DFT results

| Compound | Symmetry | Case | Theory | Remark | Result | expt. |
|---|---|---|---|---|---|---|
| LaYV2O8 | I-4m2 | temperature: 50 | HSE06 hybrid DFT | - | κ_L along c at 50 K (HSE06, phonon BTE) 89.50 W/m-K | - |
| La2Co2Cl | P-6m2 | - | r2SCAN meta-GGA | the magnetic order is undecided | site magnetic moment (max.) 1.69 Bohr magnetons; saturation magnetic polarisation J_s 0.25 T; abs(P(E_F)) 48 %; energy of the lowest non-ferromagnetic order relative to the ferromagnetic state 2 meV per magnetic atom | - |
| HgZn2Se3(100) | Imm2 | - | r²SCAN+rVV10 | - | surface energy γ 0.4 J m⁻² | - |
| Sc2MgZn3(112) | P4/mmm | - | r2SCAN meta-GGA | - | vacuum work function 3.4 eV | - |
| VCo4Ga3 | I4/mmm | - | r²SCAN, from the optical spectrum | - | Drude plasma frequency 3.51 eV | - |
| BaZn2O3 | Cmc21 | - | HSE06, on the structure from r²SCAN, of the electrons alone, at long wavelengths | - | optical birefringence from the HSE06 hybrid functional 0.026; index of refraction calculated with HSE06 1.915 | - |
| MgHg2Te3 | Imm2 | - | HSE06 hybrid DFT | - | calculated smallest direct gap 1.00 eV | - |
| Ca3Mg2Zn9 | Immm | - | r2SCAN meta-GGA | - | highest zone-centre vibrational wavenumber excluding the longitudinal-optical (LO) shift 266 cm^-1; frequency of the lowest-lying optical mode 64 cm^-1; frequency ω for in-phase motion of calcium and its periodic copies 166.5 cm^-1 | - |
| Zn5TeSe4 | I-4m2 | - | r2SCAN meta-GGA | - | maximum directional lattice thermal conductivity at 300 K from the Boltzmann transport equation with r2SCAN 12.83 W/m-K | - |
| kagome Fe3Sn2 | - | - | r2SCAN meta-GGA | - | total magnetic moment per atom 1.5 μB/atom | net moment 1.18 μB/atom (roughly, at 5 K) |
| Mg2GeSiP4 | I-4 | - | phonons at Γ and the response to a field (r²SCAN) | - | ε_s (AMSET input) 10.4; effective polar optical phonon energy ħω_po 51 meV | - |
| Ba3InN | Amm2 | temperature: 300 | Boltzmann equation in r²SCAN | without scattering by electrons or spins; metallic, and in good metals electrons carry most of the heat; the lattice part leaves out scattering by electrons, so may be too high | lattice thermal conductivity (κ_xx + κ_yy + κ_zz)/3 at 300 K (r2SCAN, BTE) 1.00 W/m-K; r2SCAN phonon thermal conductivity κ_ph in the direction of poorest heat conduction at 300 K 0.92 W/m-K; lattice thermal conductivity anisotropy κ_max/κ_min at 300 K (r2SCAN) 1.22 | - |